| crystal | space group | case | functional | cell volume per atom [Å^3/atom] | observed |
|---|---|---|---|---|---|
| L12 Pt3Al | - | - | MACE-MPA-0 (machine-learned potential) | 15.1 | - |
| rhombohedral AlInAsSb | R3m | - | DFT (r2SCAN) | 28.9 | - |
| cubic lithium zinc nitride (LiZnN) | F-43m | - | DFT (r2SCAN) | 9.6 | volume = 9.67 Å³/atom (diffraction) |
| Co2AlSi | Immm | - | MACE-MPA-0 (machine-learned potential) | 10.8 | - |
| tetragonal HfZr4Cu intermetallic | P4/mmm | - | DFT (r2SCAN) | 21.2 | - |
| hexagonal bismuth selenobromide (BiSeBr) | P63mc | - | PET-MAD-S 1.6+D3(BJ) (machine-learned potential) | 31.4 | - |
| Y2In2BN5 | R-3m | - | hybrid DFT (HSE06) | 11.8 | - |
| YCuMnGe2 | I-4m2 | -1.5% uniaxial strain along [110] | r2SCAN+rVV10 | 17.1 | - |